Simulation summary

Within DFT-r2SCAN, Sb incorporated on the Sn sublattice (site 1 of 3) in hexagonal TiFe6Sn6 intermetallic (P6/mmm, no. 191) (1 out of 18) (remark: not the ground state) is found to have a lattice constant a of 5.324 Å, a lattice constant c of 8.934 Å, a mean distance from the doped site to its 6 nearest neighbours of 2.681 Å and a change in volume per atom of 0.179 %.

Ra incorporated on the Cs sublattice in cubic cesium potassium molybdenum fluoride (Cs2KMoF6) (Fm-3m, no. 225) (1 out of 6) was studied in DFT-r2SCAN, where its lattice constant a equals 9.161 Å, its mean distance from the doped site to its 12 nearest neighbours equals 3.034 Å and its change in volume per atom equals -1.203 %.

Ag incorporated on the Cu sublattice in tetragonal WPt6Cu intermetallic (P4/mmm, no. 123) (1 out of 4) was studied in DFT-r2SCAN, where its lattice constant a equals 3.946 Å, its lattice constant c equals 7.701 Å, its mean distance from the doped site to its 12 nearest neighbours equals 2.818 Å and its change in volume per atom equals 1.036 %.

Fe substituting for Mo in TiMoCoAl (F-43m) (1 in 8) was studied in DFT-r2SCAN, where its lattice constant a equals 6.114 Å, its mean distance from the doped site to its 8 nearest neighbours equals 2.592 Å and its change in volume per atom equals -1.110 %.

Within DFT-PBEsol, Sb incorporated on the Mo sublattice (site 3 of 3) in trigonal tungsten molybdenum chromium nitride (W3Mo3Cr2N8) (P3m1, no. 156) (11.1% Sb doping) (remark: doubtful) is found to have a lattice constant a of 2.797 Å, a lattice constant c of 23.48 Å and a change in volume per atom of 5.423 %.

Ga incorporated on the Zn sublattice in CsCl-type YZn (1 out of 16) was studied in DFT-r2SCAN, where its lattice constant a equals 3.566 Å, its mean distance from the doped site to its 8 nearest neighbours equals 3.089 Å and its change in volume per atom equals -0.019 %.

HfRu2Ge (Fm-3m) was studied in DFT-r2SCAN, where its lattice constant a equals 6.215 Å, its density equals 12.54 g/cm³, its mean distance to the nearest neighbour equals 2.691 Å and its shortest distance between two atoms equals 2.691 Å.

MnPd12Sb3 (P4/mmm) was studied in DFT-PBEsol, where its lattice constant a equals 3.965 Å and its lattice constant c equals 15.77 Å.

Cl incorporated on the O sublattice (site 2 of 3) in orthorhombic strontium iron oxide (Sr4Fe4O11) (Cmmm, no. 65) (1 out of 22) was studied in DFT-r2SCAN (remark: not the ground state), where its lattice constant a equals 7.999 Å, its lattice constant b equals 10.98 Å, its lattice constant c equals 5.458 Å, its mean distance from the doped site to its 2 nearest neighbours equals 2.258 Å and its change in volume per atom equals 4.572 %.

Within DFT-r2SCAN, hexagonal hafnium nickel germanide (HfNiGe) (P63mc, no. 186) is found to have a lattice constant a of 4.065 Å, a lattice constant c of 6.469 Å, a density of 11.12 g/cm³, a mean distance to the nearest neighbour of 2.484 Å and a shortest distance between two atoms of 2.437 Å.

Within DFT-HSE06, Pt incorporated on the Si sublattice in orthorhombic Si2N2O (disilicon dinitride oxide) (Cmc21, no. 36) (1 out of 16) is found to have a lattice constant a of 8.938 Å, a lattice constant b of 5.519 Å, a lattice constant c of 4.871 Å, a mean distance from the doped site to its 4 nearest neighbours of 1.975 Å and a change in volume per atom of 0.881 %.

Pb incorporated on the Mg sublattice (site 1 of 2) in clinopyroxene magnesium metagermanate (C2/c, no. 15) (12.5% Pb doping) was studied in DFT-HSE06, where its lattice constant a equals 9.799 Å, its lattice constant b equals 9.240 Å, its lattice constant c equals 5.254 Å, its mean distance from the doped site to its 6 nearest neighbours equals 2.426 Å and its change in volume per atom equals 6.536 %.

Zn substituting for Ga in In2GaP3 (P21) (1 in 4) was studied in DFT-r2SCAN, where its lattice constant a equals 4.028 Å, its lattice constant b equals 6.692 Å, its lattice constant c equals 10.76 Å, its mean distance from the doped site to its 4 nearest neighbours equals 2.386 Å and its change in volume per atom equals -0.315 %.

In substituting for Mo in Mo2GaC MAX phase (P63/mmc) (1 in 16) was studied in DFT-r2SCAN, where its lattice constant a equals 3.067 Å, its lattice constant c equals 13.23 Å, its mean distance from the doped site to its 3 nearest neighbours equals 2.450 Å and its change in volume per atom equals 1.766 %.

Cd substituting for Ag (next to 6 Ag and 6 Cu) in NiAg2Cu5 (R3m) (12.5% Cd) was studied in DFT-PBEsol, where its lattice constant a equals 2.648 Å, its lattice constant c equals 50.41 Å, its mean distance from the doped site to its 12 nearest neighbours equals 2.694 Å and its change in volume per atom equals 0.621 %.

Within DFT-r2SCAN, TaVCr2W2Mo2 (P-4m2) is found to have a lattice constant a of 4.356 Å, a lattice constant c of 6.164 Å, a density of 12.72 g/cm³, a mean distance to the nearest neighbour of 2.656 Å, a mean distance from W to its 8 nearest neighbours of 2.668 Å and a mean distance from Cr to its 8 nearest neighbours of 2.668 Å.

Within DFT-r2SCAN, monoclinic In3NPSb (Cm, no. 8) is found to have a lattice constant a of 13.59 Å, a lattice constant b of 4.049 Å and a lattice constant c of 11.71 Å.

Se incorporated on the Ga sublattice in zincblende gallium phosphide (F-43m, no. 216) (6.25% Se doping) was studied in DFT-r2SCAN, where its lattice constant a equals 5.484 Å, its mean distance from the doped site to its 4 nearest neighbours equals 2.603 Å and its change in volume per atom equals 1.831 %.

Within DFT-HSE06, Se incorporated on the vanadium sublattice in monoclinic LuVO4 (lutetium orthovanadate) (C2/c, no. 15) (1 out of 4) is found to have a lattice constant a of 4.997 Å, a lattice constant c of 11.05 Å, a mean distance from the doped site to its 4 nearest neighbours of 1.759 Å and a change in volume per atom of 1.001 %.

tetragonal rutile vanadium dioxide was studied in DFT-r2SCAN, where its lattice constant a equals 4.540 Å, its lattice constant c equals 2.831 Å, its density equals 4.721 g/cm³, its mean distance to the nearest neighbour equals 1.910 Å and its shortest distance between two atoms equals 1.910 Å. Measurements on it find a = 4.517, c = 2.872 Å (diffraction) and a density of 4.65 g/cm³ (tetragonal, theoretical density).

Ca substituting for Zn in zinc-blende ZnSe (F-43m) (1 in 16) was studied in DFT-r2SCAN, where its lattice constant a equals 5.720 Å, its mean distance from the doped site to its 4 nearest neighbours equals 2.756 Å and its change in volume per atom equals 2.929 %.

Within DFT-r2SCAN, La incorporated on the Ba sublattice (site 2 of 2) in 9R-barium ruthenate (R-3m, no. 166) (1 out of 6) is found to have a lattice constant a of 5.730 Å, a lattice constant c of 21.51 Å, a mean distance from the doped site to its 12 nearest neighbours of 2.878 Å and a change in volume per atom of -0.965 %.

Within DFT-r2SCAN, Li incorporated on the Si sublattice (site 2 of 3) in cubic iron silicide (Fe11Si5) (Pm-3m, no. 221) (1 out of 10) (remark: doubtful: the cells may be in different spin or electronic states, so their differences needn't come from the stated change) is found to have a lattice constant a of 5.619 Å, a mean distance from the doped site to its 8 nearest neighbours of 2.490 Å and a change in volume per atom of 4.565 %.

Within r²SCAN+D3(BJ), Bi incorporated on the Se sublattice (site 3 of 4) in triclinic AuPSe4 (P-1, no. 2) (1 out of 24) is found to have a lattice constant a of 5.943 Å, a lattice constant b of 7.351 Å, a lattice constant c of 8.069 Å, a mean distance from the doped site to its 2 nearest neighbours of 2.714 Å and a change in volume per atom of -1.118 %.

tetragonal SrTaIr intermetallic (P4/nmm, no. 129) was studied in DFT-r2SCAN, where its lattice constant a equals 4.525 Å, its lattice constant c equals 7.531 Å, its density equals 9.925 g/cm³, its mean distance to the nearest neighbour equals 2.877 Å and its mean distance from Sr to its 14 nearest neighbours equals 3.648 Å.

Nb incorporated on the Ta sublattice (site 3 of 3) in rhombohedral tantalum tungsten oxide (Ta3WO6) (R3, no. 146) (1 out of 12) was studied in DFT-r2SCAN, where its lattice constant a equals 4.842 Å, its lattice constant c equals 16.77 Å, its mean distance from the doped site to its 6 nearest neighbours equals 2.185 Å and its change in volume per atom equals 0.851 %.

Hf substituting for Sc in BaScO3 (Pm-3m) (1 in 8) was studied in DFT-r2SCAN, where its lattice constant a equals 4.178 Å, its mean distance from the doped site to its 6 nearest neighbours equals 2.074 Å and its change in volume per atom equals 0.151 %.

monoclinic In6NAs5 (Cm, no. 8) was studied in DFT-r2SCAN, where its lattice constant a equals 7.217 Å, its lattice constant b equals 12.58 Å and its lattice constant c equals 7.221 Å.

tetragonal strontium lanthanum selenide (SrLa4Se5) (I4/mmm, no. 139) was studied in DFT-r2SCAN, where its lattice constant a equals 4.328 Å, its lattice constant c equals 30.75 Å, its density equals 5.984 g/cm³, its mean distance to the nearest neighbour equals 3.045 Å and its shortest distance between two atoms equals 3.030 Å.

monoclinic zirconium tantalum selenide (Zr3TaSe8) (C2/m, no. 12) was studied in r²SCAN+D3(BJ), where its lattice constant a equals 13.97 Å, its lattice constant b equals 3.695 Å, its lattice constant c equals 12.84 Å, its density equals 6.133 g/cm³, its mean distance to the nearest neighbour equals 2.643 Å and its β of the conventional cell equals 117.5 °.

Si incorporated on the Rh sublattice in tetragonal RhSn2 intermetallic (I4/mcm, no. 140) (1 out of 8) was studied in DFT-r2SCAN, where its lattice constant a equals 6.525 Å, its lattice constant c equals 5.690 Å, its mean distance from the doped site to its 10 nearest neighbours equals 2.838 Å and its change in volume per atom equals 2.479 %.

Co incorporated on the Ca sublattice in davemaoite (calcium metasilicate) (Pm-3m, no. 221) (12.5% Co doping) was studied in DFT-HSE06 (remark: doubtful: the cell's symmetry or starting geometry may have kept it from a lower structure), where its lattice constant a equals 3.559 Å, its mean distance from the doped site to its 12 nearest neighbours equals 2.497 Å and its change in volume per atom equals -0.727 %.